Sr3CrN3 (space group No. 176) by PBE -> atomic volume 19.9 Å^3/atom
cubic LaAlO3 (space group Pm-3m), +0.8% biaxial strain in the (001) plane by PBE (remark: doubtful) -> reciprocal of the direction-averaged inverse hole effective mass 0.918 mₑ
rock-salt TaC (space group Fm-3m) by r²SCAN+D3(BJ)-ATM -> atomic volume 11.0 Å^3/atom; vs experiment: volume = 11.04 Å³/atom (diffraction)
ordered NiGe0.125Si0.875 (space group No. 6) by PBEsol -> formation energy from the elements -0.56 eV atom⁻¹
Zn2SbI (space group No. 187), at 0.5 gigapascals by PBEsol+SOC -> electronic density of states at the Fermi level N(E_F) 0.318 states/eV per atom, average Fermi velocity 6.898 10⁵ m/s
GaAl7N8 (space group Cmmm) by PBEsol -> atomic volume 8.4 Å^3/atom
InSe (space group Pnnm), on the lattice of InS by MACE-MPA-0 (machine-learned potential) -> incompressibility 49 GPa; vs experiment: unstrained InSe (γ, R3m): bulk modulus = 24 GPa (single crystal, single-crystal XRD)
InBNAs (space group R3m) by SCAN -> electronic DOS in a window of about ±0.2 eV centered on the Fermi energy 0.023 states/eV per atom